Simulation summary

crystal  symmetry  system  theory  remark  net spin moment [Bohr magnetons per atom]  expt.
nickel cyanamide  Cmcm  -  PBEsol  -  0.0  -
rhombohedral NiPrO3  -  -  PBEsol  -  0.4  -
Ga3In3Co4Mn2  I4/mmm  -  HSEsol  -  1.1  -
Mn2SrBa2O8  R-3m  +0.75% (0001) biaxial strain  PBEsol  -  0.3  -
Co6ZnGaGe4  P6/mmm  -  HSE06  doubtful: the cells may be in different spin or electronic states, so their differences needn't come from the stated change  0.3  -
MnCoB  Fmmm  -  r2SCAN  -  1.1  -
Fe5SiAs  P4/mmm  -3% biaxial strain in the (001) plane  PBEsol+SOC  -  1.3  -
ZnCuNi2  C2/m  -  LDA (VWN)  -  0.0  -
Sr2Na2NiO2Se2  I4/mmm  -  r2SCAN  -  0.2  -
NiPtCo2  I4/mmm  -2% (100) biaxial strain  AM05  -  1.2  -
MgNiO2  Pmmm  -1.5% uniaxial strain along [001]  PBEsol  -  0.0  -
NiIrMnTa  Pmmm  -  PBEsol+SOC  -  0.6  -
cubic perovskite strontium ferrate(IV)  -  -  WC  -  0.7  saturation moment per atom = 0.7 μB (in a saturating field, 4 K, pulsed-field magnetization along [111])
Ir2CuCr3Zr6  Cmmm  -  TM  -  0.3  -
MgCuNiAl  F-43m  on the lattice of MgPtNiAl  LDA  -  0.0  -
MnCd3Se4  R3m  -  LDA  not the ground state  0.6  -
Al2Co3Ge  Cmmm  in the Co3Ga2Ge lattice  r2SCAN  -  0.3  -
NbAl2Mn3  P4/mmm  -  rMS-RPBEl  -  0.9  -
ZnCo2Y3  P4/mmm  -  PBEsol  -  0.1  -
IrCrZr2  Cmmm  -  r2SCAN  -  0.3  -
VK2Br3F  Immm  -  LDA  not the ground state  0.4  -
GdYIr3Ga  R3m  at 12 GPa  r2SCAN  -  1.2  -
α-oxygen  -  at 4.5 GPa  rVV10  -  1.0  -
Rb2MnCl5Br  I4mm  -  PBEsol  -  0.3  -